Q: What does PBEsol give for rhombohedral Ga₄PAsSb₂ in R3m, No. 160?
A: The formation energy per atom is -0.18 eV/atom.

Q: What does PBE give for VTiO4 in Cmmm?
A: The mean density of states in a window of roughly ±0.2 eV centred on EF is 0.483 states/eV per atom, the spin polarization P close to the Fermi level is 99.61 % and the largest on-site spin moment is 0.765 μB.

Task: estimate the MACE-MPA-0 (machine-learned potential) result for trigonal ZrNb₂N₃ (zirconium niobium nitride) in P-3m1, No. 164.
Answer: volume 11.4 Å³/atom

Q: What does r2SCAN give for triclinic MgLa₄V₃O₁₂ (magnesium lanthanum vanadium oxide) in P-1, No. 2?
A: The largest on-site spin moment is 1.800 μB.

Q: What does LDA give for trigonal ZrTaN₂ (zirconium tantalum nitride) in P-3m1, No. 164?
A: The theoretical bandgap is 0.00 eV.

Q: What does PET-OMat-S (machine-learned potential) give for rhombohedral intermetallic Fe₃Sn₂ in R-3m, No. 166?
A: The volume is 16.3 Å³/atom.

Task: estimate the PET-OMat-S (machine-learned potential) result for cubic RhGe (rhodium germanide) in Pm-3m, No. 221.
Answer: volume 14.6 Å³/atom
Experimentally, RhGe (Pnma) has a volume of 15.01 Å³/atom (diffraction).

Task: estimate the MACE-MPA-0 (machine-learned potential) result for tetragonal CoNiSi₄ (cobalt nickel silicide) in I4₁/amd, No. 141 (uniaxial strain ∥ [110]: -0.8%).
Answer: volume 13.1 Å³/atom

Q: What does MACE-MPA-0 (machine-learned potential) give for rhombohedral Co₄NiSi₁₀ (cobalt nickel silicide) in R-3m, No. 166?
A: The G_VRH is 68.74 GPa, the Young's modulus (Voigt–Reuss–Hill average) is 183.8 GPa, the elastic stiffness coefficient c11 is 305.9 GPa, the elastic stiffness coefficient c12 is 141.5 GPa, the elastic stiffness coefficient c13 is 118.2 GPa and the elastic stiffness coefficient c33 is 328.0 GPa.

Task: estimate the PET-OMat-S (machine-learned potential) result for tetragonal Mo₃Nb₃CN₅ in P4mm, No. 99.
Answer: G_VRH 97.96 GPa, Young's modulus (Voigt–Reuss–Hill average) 266.4 GPa, elastic stiffness coefficient c11 508.6 GPa, elastic stiffness coefficient c12 340.3 GPa, elastic stiffness coefficient c13 147.0 GPa and elastic stiffness coefficient c33 572.6 GPa

Q: What does TPSS give for tetragonal intermetallic Y₂PdCdSn₄ in P4/mmm, No. 123 (remark: doubtful: it includes the strain energy of another functional's geometry)?
A: The formation energy per atom is -0.60 eV/atom.

Q: What does PBEsol give for orthorhombic Sr₂HfZrO₆ (strontium hafnium zirconium oxide) in Pmm2, No. 25 (remark: doubtful)?
A: The harmonic average of the effective mass of holes over crystal directions is 1.371 m_0.

Q: What does PBEsol give for ZrGeO4 in I-4m2 (at 4 GPa)?
A: The CBM effective mass is 0.60 m_0.

Q: What does PBEsol give for NaCl-type ScBi (uniaxial strain ∥ [111]: +0.5%)?
A: The theoretical bandgap is 0.00 eV.

Q: What does GFN1-xTB (tight binding) give for orthorhombic Co₃NiSi₈ (cobalt nickel silicide) in Cmmm, No. 65 (uniaxial strain ∥ [010]: -2%)?
A: The strain energy Es is 1.233 meV/atom and the uniaxial stress (+ tensile, − compressive) is -1.602 GPa.

Task: estimate the PBE result for monoclinic Cs₃La₃Si₂Br₄ in Cc, No. 9.
Answer: d_avg (Br site to first-shell neighbours) 3.284 Å

Task: estimate the WC result for tetragonal InAlP₂ (indium aluminum phosphide) in P-4m2, No. 115 ((001) in-plane biaxial strain of +1%).
Answer: theoretical bandgap 1.30 eV
Experiment gives Al0.5In0.5P (alloy, F-43m) a smallest direct gap of 2.69 eV (film, 5 K).

Q: What does rev-vdW-DF2 give for hexagonal FeSe (iron selenide) in P6₃mc, No. 186?
A: The volume is 16.2 Å³/atom.
In experiments on FeSe (P4/nmm), the volume is 19.65 Å³/atom (293 K, diffraction).

Task: estimate the rev-vdW-DF2 result for monoclinic GaTaSe₄ (gallium tantalum selenide) in P2/m, No. 10.
Answer: formation energy per atom -0.56 eV/atom

Task: estimate the PBEsol result for tetragonal K₂SnGeCl₆ in P4/mmm, No. 123 (under 4 GPa pressure).
Answer: ΔV/V -10.93 %

Q: What does PBE give for tetragonal Ta₃Mo₃N₄ (tantalum molybdenum nitride) in P4mm, No. 99 (+1% [110] uniaxial strain, lateral dimensions fixed) (remark: without LO-TO splitting)?
A: The highest optical phonon frequency at Γ is 587 1/cm.

Q: What does PBE give for Pt2Bi in P4/nmm (-1% biaxial strain in the (100) plane)?
A: The mean density of states in a window of roughly ±0.2 eV centred on EF is 0.496 states/eV per atom, the strain energy Es is 0.579 meV/atom and the average in-plane stress (σxx + σyy)/2 (tensile > 0) is -0.465 GPa.

Q: What does MACE-MPA-0 (machine-learned potential) give for SnPb3C2Ge2 in Pmm2?
A: The G_VRH is 18.47 GPa and the Young's modulus (Voigt–Reuss–Hill average) is 50.21 GPa.

Q: What does PET-MAD-S 1.6 (machine-learned potential) give for rock-salt CaS?
A: The volume is 23.2 Å³/atom.
Measurements on it find a volume of 23.03 Å³/atom (diffraction).